Calculated properties

Q: What does PET-OMat-S (machine-learned potential) give for Si<sub>5</sub>C<sub>3</sub>Sn<sub>2</sub> (Cm)?
A: The formation energy is 0.3 eV per atom.

Q: What does LDA give for a 2D sheet of VSe<sub>2</sub> (P-3m1) (5-layer slab)?
A: The work function is 5.3 eV.
When VSe2 (P-3m1) is measured, the work function is 5 eV (film, 1 layer, 300 K, synchrotron photoemission).

Task: estimate the MACE-MPA-0 (machine-learned potential) result for rock-salt NaBr (Fm-3m).
Answer: longitudinal speed of sound in a polycrystal 3.306 km/s, transverse speed of sound in a polycrystal 1.916 km/s and elastic Debye temperature 209.5 K
In the lab, it shows a longitudinal speed of sound of 3.33 km/s (rock salt, 300 K, Hill average of single-crystal elastic constants, ultrasonic pulse), a transverse speed of sound of 1.912 km/s (NaCl structure, polycrystal, derived from elastic constants and density, VRH average) and a Debye temperature of 224 K (NaCl structure, from elastic constants, near 0 K).

Task: estimate the PBE result for a Zr-for-Sc substitution in ScGa<sub>2</sub>AlO<sub>6</sub> (R3) (1 of 4 replaced) (remark: doubtful).
Answer: net spin moment of the cell 0.366 μB and largest spin moment on one atom 0.040 μB

Task: estimate the r2SCAN+rVV10 result for the (010) surface of SnGeSb2Te5 (Cm) (6.1 Å film) (remark: doubtful: it includes the strain energy of another functional's geometry).
Answer: surface energy 0.2 J/m²

Q: What does HSEsol give for the (11-20) surface of ZnSiN2 (P3m1) (9.1 Å film)?
A: The calculated band gap is 2.3 eV.

Task: estimate the PBEsol result for the (1 0 0) face of CoPd (Pmmn) (film thickness 6.6 Å).
Answer: mean distance to the nearest neighbour 2.427 Å, distance between the film's outermost nuclei 5.307 Å and shortest distance between two atoms 2.361 Å

Q: What does PET-OMat-S (machine-learned potential) give for the (0 1 0) face of TiSi (Cmmm) (film thickness 8.4 Å)?
A: The surface energy is 1.0 J/m².

Task: estimate the PBEsol result for a neutral Zn vacancy defect in wurtzite ZnS (supercell size: 36 atoms).
Answer: mean outward shift of the defect site's first shell of neighbours -0.081 Å and largest shift of a host atom 0.103 Å

Q: What does PBE+D3(BJ) give for BiF<sub>5</sub> (I4/m)?
A: The lattice constant c is 4.336 Å, the density is 5.228 g/cm³, the mean distance to the nearest neighbour is 2.020 Å and the mean distance from Bi to its 6 nearest neighbours is 2.050 Å.
Experiment gives it a = 6.581, c = 4.229 Å (diffraction) and a density of 5.55 g/cm³ (298 K).

Q: What does TPSS give for an O-for-N substitution (next to 3 Cr and 3 W) in W<sub>2</sub>MoCrN<sub>4</sub> (P-3m1) (6.25% O doping) (remark: doubtful)?
A: The density of states within about 0.4 eV of the Fermi level is 0.515 states/eV per atom.

Q: What does HSE06@PBE give for the (0 0 1) face of rutile SnO<sub>2</sub> (film thickness 8.0 Å)?
A: The ionization potential is 7.9 eV.
When SnO2 (P42/mnm) is measured, the ionisation energy is 7.9 eV (valence band maximum relative to vacuum).

Task: estimate the PBEsol result for Ga<sub>2</sub>Al<sub>2</sub>SiO<sub>8</sub> (C2/m).
Answer: mean electron effective mass 0.34 electron masses

Task: estimate the revPBE result for a Sr-for-Na substitution in NaBiSSe (R3m) (1 of 7 replaced).
Answer: calculated widest gap near the Fermi level 1.345 eV and calculated gap between filled and empty levels 0.000 eV

Task: estimate the PBEsol+U result for CsRbKCrF<sub>6</sub> (F-43m).
Answer: transverse speed of sound in a polycrystal 1.536 km/s and elastic Debye temperature 199.5 K

Task: estimate the AM05 result for NiRu (P4/mmm).
Answer: volume 12 Å³ per atom

Q: What does LDA give for a neutral N interstitial in Sc<sub>2</sub>InN<sub>3</sub> (P-3m1) (+3% biaxial strain in the (0001) plane (cubic {111}), 24-atom supercell)?
A: The net spin moment of the cell is 1 μB and the largest spin moment on one atom is 0.164 μB.

Q: What does LDA give for a neutral Ge-on-Si antisite (site 1 of 2) in GeSi3O8 (C2) (24-atom cell)?
A: The mean outward shift of the defect site's first shell of neighbours is 0.117 Å and the largest shift of a host atom is 0.146 Å.

Q: What does PBEsol give for InGaAlN<sub>3</sub> (P2<sub>1</sub>)?
A: The formation energy is -0.7 eV per atom.

Q: What does PBEsol give for RuNiGeSi (P21)?
A: The calculated gap between filled and empty levels is 0.000 eV.

Q: What does PBEsol give for ZnGeTe<sub>3</sub> (Pm)?
A: The formation energy is -0.1 eV per atom.

Task: estimate the PBE result for CaPd<sub>2</sub>Ge<sub>2</sub> (I4/mmm).
Answer: lattice constant a 4.351 Å, lattice constant c 10.19 Å, density 6.852 g/cm³, mean distance to the nearest neighbour 2.686 Å and shortest distance between two atoms 2.525 Å
As measured, CaPd2Ge2 (I4/mmm) has a = 4.322, c = 9.967 Å (ThCr2Si2-type tetragonal, 300 K, powder XRD).

Task: estimate the PBE+D3(BJ) result for a 2D sheet of MnBi<sub>2</sub>Te<sub>4</sub> (R-3m) (2-layer slab).
Answer: mean electron effective mass 0.65 electron masses

Task: estimate the PBE+D3 result for In<sub>2</sub>PSb (P3m1).
Answer: calculated band gap 0.0 eV